Calculated properties

[PET-MAD-S 1.6+D3(BJ) (machine-learned potential)] In4TeS3 (space group Pm): θ_D^el = 206.1 K
[PET-MAD-S 1.6 (machine-learned potential)] Zr4GaSi (space group I422): bulk modulus B = 96 GPa
[DFT-HSE06] Sr3Cu2Ge3 (space group Cmcm): mean density of states in a window of roughly ±0.4 eV centred on E_F = 0.397 states/eV per atom
[DD-RSH-CAM] MgZnGa4O8 (space group C2/m), neutral Ga vacancy (4-fold site), 28-atom cell: net spin magnetisation per cell = 3 Bohr magnetons, maximum site-projected spin moment = 0.739 Bohr magnetons
[r2SCAN+SOC] MgCuSb (space group Cmc21), Bi_Sb defect, 1 in 8 (remark: doubtful: it includes the strain energy of another functional's geometry): energy of substitution = 0.7 eV
[PET-OMAD-S (machine-learned potential)] HfTa3Si2(110) surface (space group Fmm2), 8.8 Å film: surface energy σ = 2.5 J m-2
[DFT-HSE06] FeCo2Pt5Ni2(110) surface (space group P2/m), 6.9 Å film: total magnetic moment per atom = 1.2 μB/atom
[vdW-DF3-opt1] Cu3SbSe4 (space group P-43m), P_Se defect, 1 in 16 (remark: doubtful: it includes the strain energy of another functional's geometry): energy of substitution = 0.6 eV
[DFT-PBEsol] Cu5Ge(100) surface (space group C2/m), 15.3 Å film: work function = 4.3 eV
[DFT-r2SCAN] Ni2AgCuAl6 (space group P3m1): mean density of states in a window of roughly ±0.2 eV centred on E_F = 0.183 states/eV per atom
[DFT-r2SCAN] InAl5P5Sb (space group Cm), neutral Sb_Al defect (site 4 of 5), 36-atom cell, from the pure elements: ΔE_f = 2.6 eV
[vdW-DF-cx] HfZr2N (space group R-3m), F substituting for N, 1 in 7 (remark: doubtful: it includes the strain energy of another functional's geometry): energy of substitution = 0.4 eV
[r2SCAN+D3(BJ)] Ta2W3S5Se5 (space group Cm), neutral W_i defect, 30-atom cell, from the pure elements: ΔE_f = 1.6 eV
[r2SCAN+rVV10] Ge3S2Se (space group P21/m), P_S defect (site 1 of 2), 12.5% P: length of lattice vector a = 5.675 Å, lattice parameter b = 3.614 Å, unit-cell edge length c = 12.83 Å, average bond length at the dopant site (3 nearest neighbors) = 2.441 Å, volumetric strain based on volume per atom = -0.306 %
[DFT-r2SCAN] CdI2-type palladium ditelluride, Ag_Pd defect, 1 in 9: energy of substitution = 1.2 eV
[DFT (LDA)] vanadium(IV) selenide (VSe2) (space group P63/mmc), ultrathin sheet, 4 layers: mean density of states in a window of roughly ±0.2 eV centred on E_F = 0.754 states/eV per atom, spin polarisation near the Fermi level = -16.64 %, maximum site-projected spin moment = 0.730 Bohr magnetons
[r2SCAN+rVV10] Cr4NiGaS8 (space group I-4m2), neutral Ga_Cr defect, 28-atom cell: net spin magnetisation per cell = 23 Bohr magnetons, maximum site-projected spin moment = 2.861 Bohr magnetons
[DFT-PBEsol] Ni2Sn(10-10) surface (space group P63/mmc), 11.0 Å film: work function = 4.7 eV
[r2SCAN+SOC] Ba3SrBi2S (space group Immm): V/N = 43 Å³/atom
[mTASK] Y2Ni4AlSi3 (space group P-4m2): mean density of states in a window of roughly ±0.4 eV centred on E_F = 0.504 states/eV per atom
[DD-r2SCANH] zircon-type scandium orthovanadate, Se_V defect, 1 in 6 (remark: doubtful: the k-mesh, or the interpolation on it, may be too coarse): net spin magnetisation per cell = 0.500 Bohr magnetons, maximum site-projected spin moment = 0.089 Bohr magnetons
[vdW-DF2] Sr2ZrGeO6 (space group Fm-3m), Al_Ge defect, 1 in 4 (remark: doubtful): net spin magnetisation per cell = 0.000 Bohr magnetons, maximum site-projected spin moment = 0.000 Bohr magnetons
[PET-MAD-S 1.6 (machine-learned potential)] Ti3Ga (space group Pm-3m): V/N = 16 Å³/atom [experimental value: Ti3Ga (P63/mmc): volume = 16.54 Å³/atom (diffraction)]
[DFT (LDA)] Ti2Al(10-10) surface (space group P-62m), 13.0 Å film (remark: doubtful: it includes the strain energy of another functional's geometry): surface energy σ = 2.0 J m-2
[r2SCAN+SOC] Pd5CuIn2 (space group Pbam), neutral Pd vacancy (site 3 of 3), 32-atom cell: mean density of states in a window of roughly ±0.4 eV centred on E_F = 0.341 states/eV per atom
[DFT-HSE06] HgZnSe2 (space group I-42d): calculated largest E_g near the Fermi energy = 0.955 eV, calculated energy of the lowest unoccupied state relative to the highest occupied state = 0.955 eV
[DFT-PBEsol] BaCoSi (space group P4/nmm), neutral Ba interstitial, 24-atom cell (remark: doubtful): net spin magnetisation per cell = 0.000 Bohr magnetons
[DFT-PBEsol] ZrIr2Pd (space group P4/mmm), neutral Pd vacancy, 32-atom cell, from the pure elements (remark: doubtful): ΔE_f = 2.8 eV
[HSE06+D3(BJ)] CuCNS (space group P63mc): calculated largest E_g near the Fermi energy = 3.215 eV, calculated energy of the lowest unoccupied state relative to the highest occupied state = 3.215 eV [experimental value: band gap = 3.6 eV]
[revTPSS] Rb2Au6SnSi (space group R3m) (remark: doubtful: it includes the strain energy of another functional's geometry): E_form = -0.1 eV/atom
[DFT-r2SCAN] Pd2SeS3 (space group P21), neutral V_Se defect, 24-atom cell: average outward breathing displacement of the defect's nearest neighbours = -0.157 Å, displacement d_max of the most displaced host atom = 0.457 Å
[DFT-HSE06] LaRhSiN (space group P4/nmm), (100) surface, 7.9 Å film (remark: doubtful: it includes the strain energy of another functional's geometry): surface energy σ = 1.6 J m-2